{"formula": "Mg4CuO5", "sg": "I4/m, #87", "xc": "r2SCAN", "density of electronic states g(E) within roughly 0.4 eV on either side of the Fermi level [states/eV per atom]": 0.178, "degree of spin polarisation around EF [%]": -95.74, "maximum site-projected spin moment [μ_B]": 0.633}
{"formula": "PdNi3In6", "sg": "P3m1, #156", "xc": "r2SCAN", "a-axis lattice constant [angstrom]": 4.426, "lattice constant c [angstrom]": 10.73}
{"formula": "CeNi2Si2", "sg": "I4/mmm", "xc": "r2SCAN", "a-axis lattice constant [angstrom]": 4.017, "lattice constant c [angstrom]": 9.470, "lab value": "a = 4.036, c = 9.576 Å (polycrystal, Guinier powder X-ray diffraction)"}
{"formula": "VAu8", "sg": "I4/mmm", "case": "(110) surface, 6.2 Å film", "xc": "PBEsol", "remark": "not the ground state", "E_surf [J m⁻²]": 1.1}
{"formula": "CsMgTlCl6", "sg": "P312, #149", "xc": "PET-MAD-S 1.6+D3(BJ) (machine-learned potential)", "remark": "without LO-TO splitting", "highest-frequency Γ mode without LO–TO splitting [cm⁻¹]": 296}
{"formula": "Ta4Mo3", "sg": "I4/mmm, #139", "case": "V(Ta)[0] (8-fold site), 35-atom simulation cell, Mo-rich chemical potentials", "xc": "GAM", "remark": "doubtful: it includes the strain energy of another functional's geometry", "defect formation energy [eV]": 6.0}
{"formula": "CaGa3Al", "sg": "I4mm, #107", "case": "V(Ca)[0], supercell size: 25 atoms, reference: pure elements", "xc": "LDA", "remark": "doubtful: it includes the strain energy of another functional's geometry", "defect formation energy [eV]": 2.7}
{"formula": "YIr3B2", "sg": "P6/mmm, #191", "case": "N(B), site fraction 1/12", "xc": "PBEsol", "substitutional energy [eV]": 2.3}